Simulation summary

| compound | space group | system | functional | remark | result | experiment |
|---|---|---|---|---|---|---|
| Pd2P4S5O7 | P1 | - | DFT (PBEsol) | - | total (electronic + ionic) dielectric constant 7.7 | - |
| Rh7Al | Fm-3m | - | PET-OMat-S (machine-learned potential) | - | bulk modulus 227 GPa | - |
| t-zirconium dioxide | - | +2% uniaxial strain along [001] | DFT-LDA | - | V/N 11.0 Å³ per atom | unstrained ZrO2 (P42/nmc): volume = 11.13 Å³/atom (diffraction) |
| WZnAl2 | I-4m2 | - | HSE06 hybrid DFT | doubtful: it includes the strain energy of another functional's geometry | formation energy from the elements -0.12 eV per atom | - |
| Fe3In | Pm-3m | - | r2SCAN+SOC | - | net magnetic moment μ 1.93 Bohr magnetons per atom | - |
| MoW2Ru3Ni6 | C2/m | - | GAM | - | DOS within ~0.4 eV of EF 0.853 states/eV per atom; mixing enthalpy with respect to P4/mmm WRuNi2 and P4/mmm MoRuNi2 -0.482 meV atom⁻¹ | - |
| Ba2SnPbO6 | C2/m | - | DFT (PBEsol) | doubtful | mean electronic dielectric constant ε∞ 6.524; direction-averaged n(0) 2.554 | - |
| Hf4PbGeAs6 | I-42m | - | HISS | - | DOS within ~0.4 eV of EF 0.334 states/eV per atom; mixing enthalpy with respect to P-4m2 Hf2GeAs3 and P-4m2 Hf2PbAs3 22.06 meV atom⁻¹ | - |
| Fe2Ni3Au | P4/mmm | - | DFT (PBEsol) | - | net magnetic moment μ 1.18 Bohr magnetons per atom | - |
| MnS2 (manganese disulfide) | R-3m | - | HSE06 hybrid DFT | doubtful | calculated band gap Eg 0.30 eV | MnS2 (Pa-3): band gap = 2.0 eV (approximate value quoted from Zhou et al.) |
| Zn3Se2Te | Imm2 | - | HSE06 hybrid DFT | - | calculated band gap Eg 1.99 eV | - |
| rock-salt BaO | Fm-3m | -2.4% biaxial strain in the (001) plane | r2SCAN meta-GGA | without LO-TO splitting | ω_max(Γ) 156 cm-1 | unstrained BaO (Fm-3m): highest zone-centre phonon = 146 cm⁻¹ (infrared TO mode) |
| MgCd3Te2S2 | Fmm2 | - | AM05 | - | mh* (harmonic average over directions) 0.279 m0; Hill shear modulus 14.91 GPa; isotropic Young's modulus in the Voigt–Reuss–Hill (VRH) scheme 40.38 GPa; largest normal-mode wavenumber at the simulation cell's Brillouin-zone center 314.2 cm-1; mixing enthalpy with respect to I-42m MgCd3Te4 and I-42m MgCd3S4 39.84 meV atom⁻¹; Poisson's ratio (Hill) 0.353 | - |
| GeBi4STe6 | P-3m1 | - | DD-r2SCANH+SOC | doubtful: the gap is so narrow that the bands may be crossed or inverted | calculated smallest valence-to-conduction band gap at the same k-point 0.055 eV | - |
| In3GaN2As2 | Cm | +1% biaxial strain in the (010) plane | r2SCAN meta-GGA | - | strain energy Es 2.212 meV atom⁻¹; mean in-plane stress σ∥ (positive = tensile) 1.675 GPa | - |
| Hg4SSeTe2 | I-42m | +2.4% uniaxial strain along [110], other dimensions held | BEEF-vdW | without LO-TO splitting | ω_max(Γ) 193 cm-1 | - |
| SiGe | Fmmm | -1% biaxial strain in the (001) plane | r2SCAN meta-GGA | - | V/N 22.3 Å³ per atom | - |
| sodalite-type tetracalcium trialuminate | - | - | HSE06+BSE | - | ground-state direct-exciton binding energy 0.965 eV; first bright exciton energy EX 4.601 eV; refractive index n at 589 nm with electron-hole interaction 1.689 | - |
| Ag2CdVTe4 | I-42m | -0.5% uniaxial strain along [001] | SevenNet-0 (machine-learned potential) | - | lowest zone-centre optic mode frequency (negative when imaginary) 25.52 cm-1 | - |
| BaSrGa4O8 | P-31m | - | r2SCAN+D4 | - | V/N 14.4 Å³ per atom | - |
| K2Na2PbO4 | C2/m | - | HSE06 hybrid DFT | - | calculated smallest valence-to-conduction band gap at the same k-point 2.431 eV | - |
| Hf2SnN | R3m | - | DFT (PBEsol) | without LO-TO splitting | ω_max(Γ) 515 cm-1 | - |
| AgTi2As3 | P-4m2 | - | r2SCAN meta-GGA | - | formation energy from the elements -0.51 eV per atom | - |
| Ba2YZrO6 | C2/m | -1.2% biaxial strain in the (001) plane | r2SCAN meta-GGA | without LO-TO splitting | ω_max(Γ) 731 cm-1 | - |
| CoNi2AgAl4 | P4/mmm | - | rev-vdW-DF2 | - | formation energy from the elements -0.45 eV per atom | - |
| Pt3Au2Cu | P-3m1 | -1.5% uniaxial strain along [1-100] | EAM (force field) | - | V/N 15.0 Å³ per atom | - |
| rock-salt aluminum nitride | - | +1.2% shear strain between [110] and [001] | CHGNet 0.3.0 (machine-learned potential) | - | strain energy Es 0.821 meV atom⁻¹; shear stress 2.499 GPa | - |
| ZrW3B4 | Pmm2 | - | rev-vdW-DF2 | doubtful: it includes the strain energy of another functional's geometry | formation energy from the elements -0.51 eV per atom | - |
| NaLi2Se8S | Imm2 | - | PBEsol+D3(BJ) | - | DOS within ~0.4 eV of EF 0.297 states/eV per atom | - |
| HP-bismuth(III) oxide | - | +1.6% biaxial strain in the (10-10) plane | HSE06 hybrid DFT | - | calculated band gap Eg 2.78 eV | unstrained Bi2O3 (phase not stated): band gap = 2.8 eV (300 K, direct) |
| MgPbSe2 | P-3m1 | - | DFT (PBEsol) | - | formation energy from the elements -0.84 eV per atom | - |
| MoRuAu | I4mm | - | DFT-LDA | - | V/N 15.1 Å³ per atom | - |